ilmenite NiTiO3 (R-3), (0001) surface, 4.5 Å film by PBEsol (remark: not the ground state) => maximum spin magnetic moment on a single atom 1.467 μB
tetragonal Mn2GaAlSn2 (P4mm) by WC => D(E) averaged from about 0.4 eV below to about 0.4 eV above EF 0.614 states/eV per atom, spin polarisation near the Fermi level -13.94 %, maximum spin magnetic moment on a single atom 2.827 μB
GaAs by vdW-DF-C09 => average volume per atom 23.4 Å³ per atom [measured: volume = 22.59 Å³/atom (diffraction)]
triclinic FePtPd (P1) by PBE => average volume per atom 14.6 Å³ per atom
Cu3Ti-type Cu3Sn, (100) slab, 4.3 Å film by PBE (remark: doubtful: it includes the strain energy of another functional's geometry) => surface formation energy 1.04 J/m^2
tetragonal Pt5InPb (P4/mmm), neutral indium-site vacancy, 28-atom cell by PBE (remark: doubtful) => D(E) averaged from about 0.4 eV below to about 0.4 eV above EF 0.672 states/eV per atom
rutile MgF2 (P42/mnm) by PBEsol => average volume per atom 10.9 Å³ per atom [measured: volume = 10.88 Å³/atom (diffraction)]
rhombohedral GeSb2Te4 (R-3m), gallium substituting for germanium, 1 in 4 by r2SCAN => lattice parameter a 4.287 Å, c-axis lattice parameter 39.26 Å, ⟨d⟩ from the doped site to its 6 NNs 2.922 Å, volumetric strain based on volume per atom -0.383 %